Simulation summary

C$_6$H$_{14}$N$_4$O$_6$ in P2$_1$/c
functional: r2SCANh
calculated smallest valence-to-conduction band gap at the same k-point: 4.436 eV

Ca$_2$ZrS$_2$Se$_2$ in I4/mmm
functional: rMGGAC
calculated smallest valence-to-conduction band gap at the same k-point: 0.707 eV

C9H8ClNO3 in P-1, at 6 GPa
functional: evGW0@r2SCAN
calculated smallest valence-to-conduction band gap at the same k-point: 5.293 eV

hexaindium heptasulfide in P2$_1$/m, -2.25% biaxial strain parallel to (010), zero out-of-plane strain
functional: r2SCAN meta-GGA
calculated smallest valence-to-conduction band gap at the same k-point: 0.207 eV
measured: unstrained In6S7 (P21/m): band gap 0.75 eV (intrinsic dark conductivity)

carbon ditelluride in Pa$\bar{3}$, pressurized to 2 GPa
functional: HSE06 hybrid DFT
calculated smallest valence-to-conduction band gap at the same k-point: 1.444 eV

Cs$_2$SiH$_6$ in Fm$\bar{3}$m, -2% [001] uniaxial strain
functional: HSE06 hybrid DFT
calculated smallest valence-to-conduction band gap at the same k-point: 3.767 eV
E$_{strained}$ − E$_{unstrained}$: 0.545 meV atom⁻¹
uniaxial tensile stress (negative in compression): -0.438 GPa

Cu$_4$Al$_2$InBS$_8$ in C2, biaxially strained by -0.5% in the (001) plane
functional: HSE06 hybrid DFT
calculated smallest valence-to-conduction band gap at the same k-point: 2.682 eV

cubic double perovskite CdWSr2O6 in Fm-3m
functional: HSE06 hybrid DFT
calculated smallest valence-to-conduction band gap at the same k-point: 4.654 eV

Cd4ZnS5 in I-4m2
functional: HSE06 hybrid DFT
calculated smallest valence-to-conduction band gap at the same k-point: 2.261 eV
median ħω of optical transitions: 6.992 eV

tetragonal calcium titanate in I4/mcm, applied [100]–[001] shear of +0.75%
functional: r2SCAN0
calculated smallest valence-to-conduction band gap at the same k-point: 4.928 eV
measured: unstrained CaTiO3 (orthorhombic perovskite, Pnma): smallest direct gap 3.5 eV (Gamma-Gamma, approximate)

Mg$_2$TaN$_3$ in C2/m
functional: DSH
calculated smallest valence-to-conduction band gap at the same k-point: 2.824 eV

Zn$_3$In$_2$Se$_6$ in R3
functional: HSE12
calculated smallest valence-to-conduction band gap at the same k-point: 2.218 eV

Sr2NbN3 in C2/c, -1% biaxial strain in the (001) plane
functional: M08-HX
calculated smallest valence-to-conduction band gap at the same k-point: 5.737 eV

Al$_5$As$_3$Se$_3$ in Pmm2, pressurized to 1.5 GPa
functional: DD-r2SCANH
calculated smallest valence-to-conduction band gap at the same k-point: 2.290 eV

Cs$_6$GaBAs$_4$ in C2
functional: M08-SO
calculated smallest valence-to-conduction band gap at the same k-point: 2.986 eV

Sr$_6$AsP$_2$At$_3$ in C2/m, -2% [100] uniaxial strain
functional: HSE06 hybrid DFT
calculated smallest valence-to-conduction band gap at the same k-point: 2.182 eV

C$_8$H$_9$NSe in P$\bar{1}$, biaxially strained by -0.75% in the (001) plane
functional: r2SCAN+D3(BJ)
calculated smallest valence-to-conduction band gap at the same k-point: 2.253 eV

Cs$_2$AgAuS$_2$ in P$\bar{6}$m2
functional: HSE12
calculated smallest valence-to-conduction band gap at the same k-point: 0.647 eV
direction-averaged hole mass m$_h$ (harmonic mean): 0.140 mₑ

ordered GeS$_{0.5}$Se$_{0.5}$ in Pmn2$_1$, biaxially strained by +0.8% in the (010) plane
functional: MS2
calculated smallest valence-to-conduction band gap at the same k-point: 1.345 eV
measured: unstrained GeS0.5Se0.5 (alloy, Pnma): smallest direct gap 1.38 eV (polarised absorption and photoreflectance)

ordered In$_{0.8}$Al$_{0.2}$P in I$\bar{4}$m2
functional: N12-SX
calculated smallest valence-to-conduction band gap at the same k-point: 2.011 eV
measured: In0.8Al0.2P (P63mc): band gap 1.8 eV (nanostructure, 300 K, broad cathodoluminescence peak assigned to the shell)

Mg$_3$Pb$_3$Se$_5$Te in P3m1, cell parameters taken from Mg$_3$Cd$_3$Se$_5$Te
functional: DFT-LDA
calculated smallest valence-to-conduction band gap at the same k-point: 1.193 eV

Al$_2$GaP$_2$As in Imm2
functional: DFT-LDA
calculated smallest valence-to-conduction band gap at the same k-point: 1.526 eV

ordered AlAs$_{0.125}$P$_{0.375}$Sb$_{0.5}$ in C2
functional: HSE06 hybrid DFT
calculated smallest valence-to-conduction band gap at the same k-point: 1.805 eV

SrMgSSe in R3m
functional: HSE06 hybrid DFT
calculated smallest valence-to-conduction band gap at the same k-point: 3.659 eV

Pb5Hg2Se2Te5 in R3m
functional: HSE06 hybrid DFT
calculated smallest valence-to-conduction band gap at the same k-point: 0.639 eV

SiSSe in P2$_1$/c, -1% [001] uniaxial strain
functional: LC-ωPBE
calculated smallest valence-to-conduction band gap at the same k-point: 8.919 eV
median ħω of optical transitions: 13.01 eV

Cd$_3$Al$_2$Se$_6$ in R3, cell parameters taken from Zn$_3$Al$_2$Se$_6$
functional: DFT (PBEsol)
calculated smallest valence-to-conduction band gap at the same k-point: 1.382 eV

ordered Mg$_{0.8}$Zn$_{0.2}$S$_{0.2}$Se$_{0.8}$ in P1, -1% [001] uniaxial strain
functional: DD-RSH-CAM
calculated smallest valence-to-conduction band gap at the same k-point: 4.104 eV

ZnBr2 in I-42d
functional: QSGW
calculated smallest valence-to-conduction band gap at the same k-point: 6.522 eV

higher manganese silicide Mn$_4$Si$_7$, uniaxially strained by +1.6% along [001], zero transverse strain
functional: DFT (PBEsol)
calculated smallest valence-to-conduction band gap at the same k-point: 0.783 eV
measured: Mn4Si7 (P-4c2): smallest direct gap 0.9 eV (film, optical absorption)

Al$_2$Se$_3$S$_2$ in Cm, -1% [010] uniaxial strain
functional: HSE06 hybrid DFT
calculated smallest valence-to-conduction band gap at the same k-point: 2.959 eV
direction-averaged hole mass m$_h$ (harmonic mean): 1.153 mₑ
E$_{strained}$ − E$_{unstrained}$: 0.702 meV atom⁻¹
uniaxial tensile stress (negative in compression): -0.896 GPa

LaAsS$_4$ in I4$_1$/a
functional: DFT (PBEsol)
calculated smallest valence-to-conduction band gap at the same k-point: 0.499 eV